DFT-PBE run on SnInAu2Co [P3m1, #156] finished: electronic DOS in a window of about ±0.2 eV centered on the Fermi energy = 0.889 states/eV per atom, spin polarization near the Fermi level = -55.34 %, maximum atom-resolved spin moment = 1.641 μB
DFT (r2SCAN) run on cubic KSF finished: V/N = 14.4 Å^3/atom [measured: volume = 14.95 Å³/atom (298 K, diffraction)]
rSCAN run on Al3Ga4Sb7 [R3m, #160] finished: effective mass of electrons = 0.05 m_e
GFN1-xTB (tight binding) run on anatase titanium(IV) oxide [I4_1/amd, #141], (001) in-plane biaxial strain of -1.5% finished: total energy per atom referenced to zero strain = 3.123 meV/atom, average in-plane stress (tensile positive) = -3.266 GPa